Formula & Space group & Case & Method & Volume [Å³/atom] & measured \\
\hline
HgAuTa$_4$C$_2$ & P$\bar{6}$m2 & - & PET-OMAD-S (machine-learned potential) & 14.7 & - \\
Nb$_5$Si$_3$ & I4/mcm & uniaxially strained by +1.5% along [100] & DFT-r2SCAN & 16.2 & unstrained Nb5Si3 (I4/mcm): volume = 15.91 Å³/atom (diffraction) \\
ZrGeO$_4$ & P4/nbm & - & DFT-PBEsol & 10.3 & ZrGeO4 (I41/a): volume = 10.41 Å³/atom (diffraction) \\
cubic Laves phase Ni$_2$Sc & - & - & DFT-r2SCAN & 13.4 & volume = 13.84 Å³/atom (diffraction) \\
Al$_8$C$_2$S$_7$O & Cm & (010) biaxial strain, ε = +1.5% & MS-PBEl & 19.5 & - \\
Ir$_3$Si & I4/mcm & - & PET-OMAD-S (machine-learned potential) & 13.6 & - \\
SnAuZr & Pnma & - & DFT-r2SCAN & 20.8 & - \\
SbGaSeTe$_2$ & R3m & - & rev-vdW-DF2 & 28.1 & - \\